Computed values

1. La4AgGa [P4/mcc], Hf substituting for La, 1 in 16: optB88-vdW substitution energy E_sub 0.90 eV
2. ZrW2O8 [Pmn21, No. 31]: HSE06 hybrid DFT calculated largest gap near E_F 5.019 eV, calculated energy gap between occupied and unoccupied states 5.019 eV; vs experimental value: ZrW2O8 (P213): band gap 4.0 eV
3. YCoAl5 [P4/mmm, No. 123]: PET-OMat-S (machine-learned potential) single-crystal elastic constant C44 67.61 GPa, Poisson's ratio (Voigt–Reuss–Hill average) 0.187
4. TaV2Mn3 [P4/mmm, No. 123], neutral antisite Ta on the vanadium sublattice, 24-atom simulation cell, with respect to the elemental phases: r2SCAN meta-GGA formation energy 0.22 eV
5. Na2TlNbO4 [I-42m, No. 121], neutral Ne at an interstitial site, 32-atom supercell: TM lowest photon energy hν with α ≥ 10 μm⁻¹ 3.572 eV, reflectivity R(λ = 589 nm) 13.85 %, refractive index at 589 nm 2.185, k (589 nm) 0.000, refractive index at 193 nm 2.143, k (193 nm) 1.208
6. BaSiGe [Amm2]: r2SCAN meta-GGA calculated bandgap 0.00 eV
7. ZrFeNi4 [F-43m, No. 216], Pt on the Ni site, substituted fraction x = 1/16: DFT (PBEsol) DOS within ~0.4 eV of E_F 1.104 states/eV per atom, spin polarization near E_F -56.64 %, net spin magnetization integrated over the cell 14.9 μB, largest atomic spin magnetic moment 2.858 μB
8. Pb4SeTe2S [Cmmm]: DFT (PBEsol) Voigt–Reuss–Hill shear modulus 28.26 GPa, E_VRH 71.33 GPa, Poisson's ratio (Voigt–Reuss–Hill average) 0.262, longitudinal wave speed c_L in a polycrystal 3.272 km/s, speed of sound (shear waves, polycrystal) 1.859 km/s, Debye temperature (elastic) 197.3 K
9. IrN2 [P21/c], B substituting for N (site 1 of 2), 1 in 24: r2SCAN meta-GGA a 4.859 Å, b-axis lattice constant 4.896 Å, lattice parameter c 4.897 Å, average distance from the impurity site to its closest neighbour 1.392 Å, relative change in volume per atom 0.860 %
10. cubic TiAl3, Ge on the Al site, substituted fraction x = 1/24: r2SCAN meta-GGA (remark: doubtful) substitution energy E_sub 0.65 eV
11. TaNiSi(10-10) slab [P-62m, No. 189], 15.9 Å thin film: HSE06 hybrid DFT WF 3.75 eV
12. Ca4NiO6 [R-3c, No. 167]: PET-OMat-S+D3(BJ) (machine-learned potential) B_0 118 GPa
13. CdCo2F6 [P-31m, No. 162]: LDA+U net magnetic moment μ 0.67 μB per atom
14. NiCu4Al2 [R3m, No. 160]: r2SCAN+rVV10 atomic volume 12.1 A^3/atom
15. LaLuO3 [Pnma]: DFT (PBEsol) 50th-percentile optical transition energy 8.120 eV
16. PdNi2Sn4 [C2/m], (001) surface, 10.1 Å film: BEEF-vdW WF 4.47 eV
17. alpha-TeO2(101) slab, 12.2 Å thin film: DFT-LDA conduction band minimum below the vacuum level 3.83 eV
18. Ti6RhCu(100) slab [I4/mmm, No. 139], 10.6 Å thin film: HISS WF 4.10 eV
19. Pt7Cu5 [Pmm2], neutral H interstitial, 36-atom cell: DFT (PBEsol) DOS within ~0.4 eV of E_F 0.726 states/eV per atom
20. LaTi7Ni4 [I-4m2, No. 119], intermediate defect pair: HSE06 hybrid DFT DOS within ~0.4 eV of E_F 0.897 states/eV per atom
21. Ti6CuAl5 [Cmmm, No. 65], neutral vacant Ti site (next to 6 Al, 2 Cu and 4 Ti), 36-atom supercell: r2SCAN meta-GGA DOS within ~0.4 eV of E_F 0.861 states/eV per atom
22. Y2C3N6 [C2/m], Ga substituting for C (site 1 of 2), 1 in 9: DFT-LDA net spin magnetization integrated over the cell 0.999 μB, largest atomic spin magnetic moment 0.291 μB
23. Cd4ZnSeTe4(010) slab [Cm, No. 8], 6.7 Å thin film: DFT-LDA conduction band minimum below the vacuum level 4.09 eV
24. Ba5Mg [P4/mmm], (110) surface, 9.2 Å film: HSE06 hybrid DFT (remark: doubtful: it includes the strain energy of another functional's geometry) surface energy 0.31 J/m2